First-principles data

r2SCAN gives Ge$_{Bi}$ in BiCu$_4$P$_{10}$ [R3m, No. 160] (site fraction 1/4) a unit-cell edge length a of 7.274 Å, a c-axis lattice parameter of 17.73 Å, an average distance from the dopant site to its 6 nearest neighbors of 2.589 Å and a ΔV$_{atom}$/V$_{atom}$ of -1.787 %.
HSE06 predicts that In$_{Si}$ in Mg$_2$N$_4$SiSn [I$\bar{4}$2m, No. 121] (site fraction 1/5) has a calculated maximum gap around the Fermi energy of 2.527 eV and a calculated E$_{LUMO}$ − E$_{HOMO}$ of 0.000 eV.
HSE06 gives Au$_{Pd}$ in GaPdRh [I4mm, No. 107] (site fraction 1/9) a N(E) within ~0.4 eV of E$_F$ of 0.404 states/eV per atom.
r2SCAN predicts that Ag$_2$IrZn$_8$ [Immm, No. 71] has a unit-cell edge length a of 4.215 Å, a unit-cell edge length b of 6.790 Å and a c-axis lattice parameter of 11.43 Å.
PBEsol gives a (110)-oriented surface of Hf$_3$Pt$_2$Sc [Pmc2$_1$, No. 26] (film thickness 7.9 Å) a vacuum work function of 3.39 eV.
PBEsol gives a (110)-oriented surface of Cd$_2$SSe$_2$Zn [Cmc2$_1$, No. 36] (film thickness 6.2 Å) an ionization energy of 5.56 eV.
PBEsol gives the (110) surface of Pt2Ni8Ga [C2/m] (10.4 Å film) a N(E) within ~0.2 eV of E$_F$ of 1.479 states/eV per atom, a degree of spin polarisation around E$_F$ of -55.75 % and a maximum site-projected spin moment of 0.615 μ_B.
PET-OMat-S (machine-learned potential) gives Si$_4$TiZr$_7$ [Amm2, No. 38] a formation energy from the elements of -0.75 eV atom⁻¹.
LDA gives Pd$_3$RuSi$_4$ [Pm, No. 6] a N(E) within ~0.4 eV of E$_F$ of 0.289 states/eV per atom.
OFR2 gives B substituting for C (site 2 of 2) in HfNb2Ti3C6 [C2/m] (1 in 18) a N(E) within ~0.4 eV of E$_F$ of 0.267 states/eV per atom.
PBEsol+DMFT predicts that PtSi$_2$Ti$_2$ [P4/mbm, No. 127] has a largest screened d-shell local moment in the paramagnetic phase of 0.178 μ_B, a highest instantaneous on-site magnetic moment of the d electrons of 1.649 μ_B and a quasiparticle mass enhancement factor m*/m$_b$ of 1.189.
vdW-DF2 predicts that Sb substituting for Te in Zn4S3Te [Amm2] (1 in 4) (remark: doubtful) has a total spin magnetic moment of the cell of 0.259 μ_B and a maximum site-projected spin moment of 0.101 μ_B.
r2SCAN predicts that a (010)-oriented surface of IrLa$_2$MgO$_6$ [P2$_1$/c, No. 14] (film thickness 8.4 Å) has a surface energy of 1.49 J m-2.
PBEsol gives Rh$_3$Zn [P6$_3$/mmc, No. 194] a N(E) within ~0.4 eV of E$_F$ of 1.274 states/eV per atom.
HISS gives Ba substituting for Ca in CaF2 [Pnma] (6.25% Ba) a calculated maximum gap around the Fermi energy of 10.88 eV and a calculated E$_{LUMO}$ − E$_{HOMO}$ of 10.88 eV. In the lab, undoped CaF2 (Fm-3m) shows a band gap of 12.1 eV.
HSE06+D3(BJ) predicts that I$_{Te}$ (site 3 of 6) in BiInSb$_2$Te$_6$ [Cm, No. 8] (site fraction 1/18) (remark: doubtful: it includes the strain energy of another functional's geometry) has a substitution energy of -0.17 eV.
HSE06 predicts that In$_{Si}$ in CFe$_6$Si$_2$ [P$\bar{6}$2m, No. 189] (site fraction 1/6) (remark: doubtful: the cells may be in different spin or electronic states, so their differences needn't come from the stated change) has a N(E) within ~0.4 eV of E$_F$ of 0.305 states/eV per atom, a degree of spin polarisation around E$_F$ of 6.24 %, a total spin magnetic moment of the cell of 47.04 μ_B and a maximum site-projected spin moment of 2.903 μ_B.
HSE06 gives CN$_3$Zr$_4$ [P$\bar{3}$m1, No. 164] (remark: doubtful: it includes the strain energy of another functional's geometry) a formation energy from the elements of -1.56 eV atom⁻¹.
HSEsol gives the (110) surface of FeIrCo4 [Pmmm] (6.2 Å film) (remark: not the ground state) a calculated band gap of 0.00 eV.
HSE06 predicts that the (110) surface of BaCuBi [I41md] (8.3 Å film) has a calculated band gap of 0.76 eV.
MS-PBEl predicts that Ni$_{Cu}$ in AlCu$_2$PtSc$_4$ [R$\bar{3}$m, No. 166] (site fraction 1/8) (remark: doubtful: it includes the strain energy of another functional's geometry) has a substitution energy of -0.22 eV.
r2SCAN+SOC predicts that Ba$_{Sr}$ in Ca$_2$Ga$_2$Sr [I4/mmm, No. 139] (site fraction 1/5) has a substitution energy of -0.02 eV.
r2SCAN+rVV10 gives Ga$_{Bi}$ (q = 0) in BiGaSnTe [R3m, No. 160] (28 atoms per supercell) a N(E) within ~0.4 eV of E$_F$ of 0.104 states/eV per atom.
HSE06+D3(BJ) predicts that AsS (arsenic monosulfide) [C2/m, No. 12] (remark: doubtful) has a calculated band gap of 0.61 eV. Experimentally, AsS (P21/c) has a band gap of 2.4 eV (single crystal, photoconductivity threshold).
AM05 predicts that S$_3$SeZr$_5$ [Cm, No. 8] has a calculated band gap of 0.00 eV.
PBEsol predicts that a (110)-oriented surface of NaCl-type plutonium monotelluride (film thickness 10.9 Å) has a surface energy of 0.95 J m-2.
HSE12s gives a (110)-oriented slab of BiTe$_4$Tl$_5$ (≈9-Å-thick layer, indices in the ordered crystal's lattice basis) an ionization energy of 4.68 eV.
r2SCAN gives Vac$_{Si}$ (q = 0) (next to 8 Mo and 2 Si) in Mo$_9$NiSi$_6$ [C2, No. 5] (32-atom supercell, referenced to the pure elements) a defect formation enthalpy ΔH$_f$ of 2.27 eV.
HSE06 predicts that Ag$_2$GaInMg$_4$S$_8$ [Amm2, No. 38] has an atomic volume of 22.9 A^3/atom.
LDA predicts that Ag$_{Ge}$ (q = 0) in AgCuGeHgSe$_4$ [I$\bar{4}$, No. 82] (32-atom supercell, referenced to the pure elements) (remark: doubtful: it includes the strain energy of another functional's geometry) has a defect formation enthalpy ΔH$_f$ of 1.82 eV.
r2SCAN predicts that a (001)-oriented surface of GaIn$_6$Mg$_5$ [Immm, No. 71] (film thickness 13.5 Å) has an average nearest-neighbor distance of 3.110 Å, a separation of the film's two opposite outermost atomic planes of 11.56 Å and a minimum nearest-neighbour distance of 3.054 Å.
PBEsol gives Vac$_{Mg}$ (q = 0) (10-fold site) in AuBi$_2$Mg$_6$ [P$\bar{6}$2m, No. 189] (27 atoms per supercell) a N(E) within ~0.4 eV of E$_F$ of 0.353 states/eV per atom.